Calculated properties

Task: estimate the HSE06 hybrid DFT result for TiSi3O8 (space group P3) (on the lattice of GeSi3O8).
Answer: theoretical E<sub>g</sub> 6.14 eV

Q: What does vdW-DF-cx give for ZrPCl (space group P-4m2, no. 115) (P = 2 GPa)?
A: The volume is 20.7 Å^3/atom.

Task: estimate the GGA-PBE result for MoPt<sub>2</sub> (space group Immm, no. 71) (+2.4% biaxial strain parallel to (001)).
Answer: volume 15.9 Å^3/atom
Experimentally, unstrained MoPt2 (Immm) has a volume of 14.77 Å³/atom (diffraction).

Task: estimate the GGA-PBE result for Mn<sub>2</sub>Pd<sub>3</sub>Ag<sub>3</sub> (space group I4mm, no. 107) (+1.5% strain applied along the [001] axis).
Answer: density of states within about 0.2 eV of the Fermi energy 0.344 states/eV per atom, spin polarization near the Fermi level -7.62 %, maximum local spin moment 4.020 Bohr magnetons, strain energy 0.802 meV/atom and axial stress under uniaxial loading (tensile positive) 1.329 GPa

Task: estimate the DFT-LDA result for 2H-WSe<sub>2</sub> (space group P6<sub>3</sub>/mmc, no. 194) ((0001) biaxial strain, ε<sub>∥</sub> = +1%, ε<sub>⊥</sub> = 0).
Answer: softest optical mode frequency at q = 0 (negative if unstable) 23.37 cm⁻¹, average electronic part of the relative permittivity 12.87 and zero-frequency electronic refractive index (directional average) 3.588
In the lab, unstrained WSe2 (P63/mmc) shows a refractive index of 4.5.

Q: What does HSE03 give for Lu<sub>4</sub>AlNbO<sub>10</sub> (space group Cc, no. 9) ((001) biaxial strain, ε<sub>∥</sub> = +4.5%, ε<sub>⊥</sub> = 0)?
A: The theoretical E<sub>g</sub> is 4.90 eV.

Task: estimate the optB88-vdW result for VCl<sub>2</sub> (space group C2/m, no. 12) (+0.75% biaxial strain parallel to (001)).
Answer: maximum local spin moment 2.525 Bohr magnetons

Task: estimate the PET-OMat-S (machine-learned potential) result for NaCl-type SnSe (-1% biaxial strain parallel to (001)).
Answer: volume 27.3 Å^3/atom
As measured, unstrained SnSe (Fm-3m) has a volume of 27.27 Å³/atom (diffraction).

Task: estimate the Stillinger-Weber (force field) result for Cd2SSe (space group P3m1) (+3% biaxial strain in the (11-20) plane, other dimensions held).
Answer: softest optical mode frequency at q = 0 (negative if unstable) 81.58 cm⁻¹

Q: What does GGA-PBE give for Ta<sub>2</sub>TiC<sub>3</sub> (space group P-3m1, no. 164) (-0.75% biaxial strain parallel to (11-20)) (remark: doubtful: the average over energy may be far from the value at the Fermi level itself, and can even change the other way)?
A: The density of states within about 0.2 eV of the Fermi energy is 0.322 states/eV per atom.

Q: What does PET-MAD-S 1.6 (machine-learned potential) give for BeAl<sub>2</sub>CSi (space group P3m1, no. 156) (P = 3 GPa)?
A: The volume is 14.1 Å^3/atom.

Q: What does r2SCAN meta-GGA give for In<sub>2</sub>GaAlO<sub>6</sub> (space group Cm, no. 8) (-3.6% biaxial strain parallel to (100))?
A: The d<sub>max</sub> from Al to its first coordination shell is 1.818 angstrom and the ε<sub>zz</sub> (z normal to the (100) plane) is 4.085 %.

Task: estimate the optB88-vdW result for ReSTe (space group P-6m2, no. 187) (remark: doubtful: it includes the strain energy of another functional's geometry).
Answer: formation energy from the elements 0.01 eV/atom

Task: estimate the GGA-PBEsol result for Sc<sub>2</sub>AlN<sub>3</sub> (space group P-3m1, no. 164).
Answer: volume 10.2 Å^3/atom

Task: estimate the PW91 result for CsCl-type TlI.
Answer: CBM effective mass 0.26 m0

Task: estimate the r2SCAN meta-GGA result for Ru<sub>3</sub>HgC (space group Pm-3m, no. 221) (-3% strain along the [110] axis, no transverse cell relaxation) (remark: doubtful).
Answer: magnetic moment 0.42 Bohr magnetons per atom

Task: estimate the HSEsol result for a 2D sheet of Nb<sub>2</sub>S<sub>3</sub>Se (lattice parameters set to Mo<sub>2</sub>S<sub>3</sub>Se values).
Answer: theoretical E<sub>g</sub> 0.00 eV

Q: What does r2SCAN meta-GGA give for a 2D sheet of VSnSe<sub>4</sub> (uniaxially strained in-plane by -2%, normal to a shortest lattice vector)?
A: The work function φ is 5.67 eV.

Q: What does LAK give for WNb3C2N2 (space group Pm) (remark: doubtful: it includes the strain energy of another functional's geometry)?
A: The formation energy from the elements is -0.68 eV/atom.

Q: What does DFT-LDA give for cubic MnTi<sub>2</sub>O<sub>4</sub>?
A: The magnetic moment is 0.55 Bohr magnetons per atom.

Q: What does GGA-PBEsol give for K<sub>2</sub>MoCl<sub>6</sub> (space group Fm-3m, no. 225)?
A: The volume is 25.3 Å^3/atom.
Experimentally, it has a volume of 26.55 Å³/atom (diffraction).

Task: estimate the DFT-LDA result for Sn<sub>2</sub>PbSi (space group R3m, no. 160).
Answer: theoretical E<sub>g</sub> 0.00 eV

Task: estimate the HSE06@PBE result for zinc-blende AlSb (+2% biaxial strain parallel to (001)).
Answer: theoretical E<sub>g</sub> 1.47 eV
Experiment gives unstrained AlSb (F-43m) a band gap of 1.6 eV (300 K).

Q: What does rev-vdW-DF2 give for AuInAsCl (space group P3m1, no. 156)?
A: The unit cell dimension a is 4.340 angstrom, the unit-cell parameter c is 7.310 angstrom, the ρ<sub>calc</sub> is 5.878 g/cm³ and the average nearest-neighbor distance is 2.629 angstrom.

Q: What does PBE+D3 give for InGaP<sub>2</sub> (space group Cm, no. 8) (P = 1.5 GPa)?
A: The direction-averaged hole mass m<sub>h</sub> (harmonic mean) is 0.178 m0.

Q: What does r2SCAN+rVV10 give for Ag<sub>3</sub>In<sub>3</sub>SnSb (space group Pm, no. 6) (-2.4% biaxial strain parallel to (010))?
A: The density of states within about 0.2 eV of the Fermi energy is 0.341 states/eV per atom.

Task: estimate the PET-OMAD-S (machine-learned potential) result for In<sub>5</sub>AlSb<sub>4</sub>As<sub>2</sub> (space group Cm, no. 8).
Answer: Debye temperature from elastic constants 207.2 K

Task: estimate the WC result for ThZn2 (space group P6/mmm) (+2.4% shear strain between [1-100] and [11-20]) (remark: doubtful).
Answer: Fermi-surface average of v<sub>F</sub> 3.317 10⁵ m/s

Task: estimate the GGA-PBE result for CaSbBr (space group Fmmm).
Answer: formation energy from the elements -1.12 eV/atom

Task: estimate the PBE+D3(BJ) result for BiTeI (space group P21/c).
Answer: volume 38.2 Å^3/atom

Q: What does r2SCAN meta-GGA give for Mn2PCl (space group Cm)?
A: The theoretical E<sub>g</sub> is 0.00 eV.

Task: estimate the DFT-LDA result for Pb<sub>2</sub>ZrTiO<sub>6</sub> (space group Pmm2, no. 25) (-1% biaxial strain parallel to (010)).
Answer: volume 13.0 Å^3/atom